First-principles data

titanium vanadium oxide (Ti$_3$VO$_8$) (P-4m2) | PET-OMat-S (machine-learned potential) | bulk modulus: 174 GPa
SnHf$_2$GeO$_8$ (Immm), ε_[100] = +2.4%, uniaxial | DFT-PBEsol | volume: 11.7 Å³/atom
Sc-Ta compound ScTa (P4/mmm) | DFT-PBE | density: 9.287 g/cm³ | mean distance to the nearest neighbour: 2.898 Å | lattice constant a: 2.898 Å | lattice constant c: 4.808 Å | mean distance from the Sc site to its 12 nearest neighbours: 3.072 Å
rock salt indium(III) nitride (Fm-3m), initial structure: rock salt | DFT-PBE | density of states within about 0.4 eV of the Fermi level: 0.037 states/eV per atom | energy relative to the zinc blende structure: 208.5 meV/atom
TaMoCo4 (P-6m2) | MACE-MPA-0 (machine-learned potential) | bulk modulus: 219 GPa
Ta$_2$Si$_3$C$_5$ (R3m) | LDA (VWN) | density of states within about 0.2 eV of the Fermi level: 0.210 states/eV per atom
tantalum indium selenide (TaInSe$_2$) (P-6m2) | DFT-r2SCAN | density of states within about 0.2 eV of the Fermi level: 0.406 states/eV per atom | mean Fermi velocity: 4.615 10⁵ m/s
zinc tantalum oxide (ZnTaO$_3$) (Pm-3m) | vdW-DF | lowest optical phonon at the zone centre (negative if imaginary): -98.44 cm⁻¹
hafnium zirconium titanium oxide (HfZrTi$_2$O$_8$) (Cm) | RPBE (remark: doubtful: the cell may not be fully relaxed) | hole mass (harmonic mean over directions): 2.804 m_e
W3Ni2Al4 (C222) | DFT (LDA) | volume: 13.7 Å³/atom
barium niobium tin oxide (Ba$_2$NbSnO$_6$) (P4/mmm) | MACE-MPA-0 (machine-learned potential) | volume: 14.8 Å³/atom
cubic strontium titanium oxide (Pm-3m) | SevenNet-0 (machine-learned potential) | volume: 12.3 Å³/atom [observed: volume 11.85 Å³/atom (diffraction)]
magnesium mercury iodide (MgHgI$_4$) (P-4m2) | CHGNet 0.3.0+D3(BJ) (machine-learned potential) (remark: without LO-TO splitting) | highest zone-center phonon: 275 cm-1
paraguanajuatite (bismuth triselenide), +2% biaxial (0001) strain at constant perpendicular cell length | GFN1-xTB (tight binding) | energy relative to the unstrained cell: 6.855 meV/atom | mean in-plane stress, positive in tension: 2.016 GPa
fcc platinum, (001) in-plane biaxial strain of -0.5% | PET-OMAD-S (machine-learned potential) | volume: 15.0 Å³/atom [observed: unstrained Pt (Fm-3m): volume 15.08 Å³/atom (diffraction)]
lead titanium tin oxide (Pb$_2$TiSnO$_6$) (I4mm) | HSEsol | computed smallest direct gap: 3.747 eV
cesium lanthanum aluminum germanide (CsLaAl$_2$Ge$_2$) (Pmm2) | SevenNet-0 (machine-learned potential) | shear modulus (Hill average): 13.62 GPa | Young's modulus (Hill average): 36.32 GPa
vanadium tin sulfide (VSnS$_4$) (Cmmm) | AM05 | density of states within about 0.2 eV of the Fermi level: 0.463 states/eV per atom | spin polarisation near the Fermi level: 60.76 % | largest spin moment on one atom: 1.171 μB
TiMoN (P3m1) | DFT-PBEsol | volume: 12.0 Å³/atom
yttrium tantalum oxide (Y$_3$TaO$_7$) (C222$_1$) | DFT-HSE06 | computed smallest direct gap: 5.335 eV
beryllium cadmium zinc selenide (BeCd$_2$ZnSe$_4$) (Pmm2) | PET-OMat-S (machine-learned potential) | formation energy: -0.64 eV/atom
I-gold monobromide, (110) in-plane biaxial strain of -1% | PBE+D3(BJ) | lattice constant a: 7.063 Å | lattice constant c: 8.981 Å | density: 8.213 g/cm³ | mean distance to the nearest neighbour: 2.432 Å | shortest distance from Br to its first shell of neighbours: 2.432 Å | longest distance from Br to its first shell of neighbours: 2.432 Å [observed: unstrained AuBr (I41/amd): a = 6.94, c = 9.252 Å (diffraction); unstrained AuBr (phase not stated): density 7.9 g/cm³]
ZrSiC$_2$ (R3m) | DFT (LDA) | hole mass (harmonic mean over directions): 0.737 m_e
lutetium yttrium oxide (LuYO$_3$) (P3m1) | DFT-PBE | density: 7.833 g/cm³ | mean distance to the nearest neighbour: 2.246 Å | lattice constant a: 3.618 Å | lattice constant c: 5.833 Å | mean distance from the Lu site to its 7 nearest neighbours: 2.342 Å
gold sodium telluride (AuNaTe$_4$) (P2/c) | DFT-PBEsol | volume: 30.7 Å³/atom
WRuCN (P-6m2), pressure: 3 GPa | DFT-PBEsol | volume: 9.9 Å³/atom
Pb$_2$SSe (P4/nmm), (001) in-plane biaxial strain of +0.75% | DFT-r2SCAN | electron effective mass: 0.17 m_e
Ga$_4$As$_3$Sb (Cm), (001) in-plane biaxial strain of +1% | DFT-PBEsol | computed band gap: 0.00 eV [observed: GaAs0.75Sb0.25 (alloy, F-43m): band gap 1.08 eV (film, 300 K, photoemission)]
Ag2ZnHgAs2S6 (P1), on the lattice of Ag2CdHgAs2S6 | DFT-r2SCAN (remark: doubtful) | hole mass (harmonic mean over directions): 1.462 m_e
Al$_2$Y$_3$BN$_6$ (P3m1) | rSCAN | computed smallest direct gap: 2.301 eV
Nb$_4$CN$_3$ (Cmmm) | DFT-PBEsol | density of states within about 0.2 eV of the Fermi level: 0.399 states/eV per atom
cuprous chromite (CuCrO$_2$) (C2/m), (001) in-plane biaxial strain of -1% | DFT-PBEsol (remark: doubtful) | hole mass (harmonic mean over directions): 2.700 m_e